{"compound": "Hf2MoN3", "space_group": "P-3m1", "method": "PBEsol", "density [g/cm³]": 12.63, "mean distance to the nearest neighbour [Å]": 2.201, "lattice constant a [Å]": 3.159, "lattice constant c [Å]": 7.528, "mean distance from the Hf site to its 6 nearest neighbours [Å]": 2.221}
{"compound": "Ruddlesden-Popper strontium orthotitanate", "system": "+1.5% biaxial strain in the (100) plane", "method": "r2SCAN", "remark": "doubtful; without LO-TO splitting", "top optical phonon [cm⁻¹]": 551, "measured": "unstrained Sr2TiO4 (I4/mmm): highest zone-centre phonon = 578 cm⁻¹ (powder, Raman)"}
{"compound": "Mo2GaC MAX phase", "space_group": "P63/mmc", "system": "-1.2% biaxial strain in the (0001) plane", "method": "LDA (VWN)", "density of states within about 0.2 eV of the Fermi level [states/eV per atom]": 0.570}
{"compound": "rutile CrO2", "space_group": "P42/mnm", "method": "PBE", "net moment [μB per atom]": 0.7, "measured": "saturation moment per atom = 0.67 μB (approximate)"}
{"compound": "Te3MoO12", "space_group": "P4/mmm", "method": "PBEsol", "volume [Å³ per atom]": 13}
{"compound": "monoclinic nickel vanadium telluride (NiVTe4)", "space_group": "#11", "system": "-1.2% uniaxial strain along [010]", "method": "MACE-MPA-0 (machine-learned potential)", "volume [Å³ per atom]": 26}
{"compound": "monoclinic ordered GeS0.25Se0.75", "space_group": "#6", "system": "-0.8% biaxial strain in the (001) plane", "method": "rev-vdW-DF2", "volume [Å³ per atom]": 23}
{"compound": "orthorhombic tungsten molybdenum oxide (W2MoO9)", "space_group": "#65", "method": "PBE", "lowest optical phonon at the zone centre (negative if imaginary) [cm⁻¹]": -418.9}
{"compound": "monoclinic ordered Ba0.5Sr0.5TiO3", "space_group": "#8", "system": "+1.5% shear strain between [100] and [010]", "method": "PBEsol", "remark": "doubtful", "hole mass (harmonic mean over directions) [m_e]": 1.203}
{"compound": "rhombohedral Ti2Si3C3Sn2", "space_group": "#160", "method": "LAK", "density of states within about 0.2 eV of the Fermi level [states/eV per atom]": 0.371, "spin polarisation near the Fermi level [%]": 47.65, "largest spin moment on one atom [μB]": 0.268}
{"compound": "L21 MnPd2Ge", "system": "+1.5% biaxial strain in the (001) plane", "method": "WC", "net moment [μB per atom]": 1.0, "measured": "unstrained MnPd2Ge (L2_1, Fm-3m): saturation moment per atom = 0.8 μB (additional phase present)"}
{"compound": "AgLi2Sb", "space_group": "Fm-3m", "method": "r2SCAN", "energy of formation [eV per atom]": -0.4}
{"compound": "monoclinic tellurium (Te)", "space_group": "#12", "method": "PBE+D3", "density of states within about 0.4 eV of the Fermi level [states/eV per atom]": 0.549, "energy relative to the P3121 structure [meV/atom]": 25.64}
{"compound": "cubic strontium titanate", "space_group": "#221", "system": "+0.8% biaxial strain in the (001) plane", "method": "PBE", "volume [Å³ per atom]": 12, "measured": "unstrained SrTiO3 (Pm-3m): volume = 11.85 Å³/atom (diffraction)"}
{"compound": "monoclinic hafnium zirconium carbide (Hf2ZrC3)", "space_group": "#10", "method": "PBEsol", "energy of formation [eV per atom]": -1.0}
{"compound": "fcc tin", "method": "GFN1-xTB (tight binding)", "volume [Å³ per atom]": 20, "measured": "Sn (I41/amd): volume = 27.06 Å³/atom (298 K, diffraction)"}